First-principles data

With r²SCAN+D4, we obtain for ordered AlP0.5As0.5 (R3m, No. 160) a calculated E_gap of 1.7 eV.
Calculations on the (001) surface of GeMoSi (Cmcm, No. 63) (7.0 Å slab) with GGA-PBE yield a mean nearest-neighbor separation of 2.569 angstrom, a height difference between the highest and lowest nuclei in the film of 5.048 angstrom and a smallest interatomic separation of 2.519 angstrom.
When AgMg (Pm-3m) is measured, the volume is 17.64 Å³/atom (diffraction). With GGA-PBE, we obtain for AgMg (R-3m, No. 166) a volume per atom of 19 Å³/atom.
Calculations on the (001) surface of cubic strontium disilicide (8.2 Å slab) with PET-MAD-S 1.6+D3(BJ) (machine-learned potential) yield a surface energy of 1.0 J/m².
Calculations on the (110) surface of chalcopyrite copper aluminum diselenide (I-42d, No. 122) (5.9 Å slab) with GGA-PBEsol yield a surface energy of 0.4 J/m².
Calculations on neutral aluminum on the antimony site (Al_{Sb}) in ordered In0.5Al0.5As0.5Sb0.5 (R3m, No. 160) (calculated in a cell of 28 atoms) with LDA yield a total spin magnetic moment of the cell of 0.001 μB and a max. atomic spin moment ms of 0.000 μB.
With HSE, we obtain for the (110) surface of AlKO6Ti2 (Amm2, No. 38) (4.3 Å slab) an E_vac − E_VBM of 7.4 eV.
With r²SCAN, we obtain for zinc substituting for indium (Zn_{In}) (site 3 of 4) in Al2GaIn4P7 (R3m, No. 160) (Zn doping level: 25%) a calculated max. energy gap near EF of 0.745 eV and a calculated HOMO-LUMO gap of 0.000 eV.
Calculations on the (11-20) surface of ordered Ga0.5Al0.5P0.5Sb0.5 (P3m1, No. 156) (4.1 Å slab) with LDA yield an E_vac − E_CBM of 4.1 eV.
Calculations on germanium substituting for boron (Ge_{B}) in a sheet of boron nitride (site fraction 1/16) with r²SCAN (remark: doubtful) yield an E_vac − E_CBM of 3.9 eV.
Experiment gives CrCl3 (R-3) an ordered moment of 2.86 μB (single crystal, for Cr, 5.5 K, single-crystal neutron diffraction). Calculations on rhombohedral CrCl3 (R-3) with LDA yield a max. atomic spin moment ms of 2.878 μB.
Calculations on a neutral oxygen vacancy defect (Vac_{O}) (6-fold site) in Al2LaO6Y (R32, No. 155) (calculated in a cell of 40 atoms) with HSE06@PBE yield a calculated max. energy gap near EF of 3.293 eV and a calculated HOMO-LUMO gap of 2.710 eV.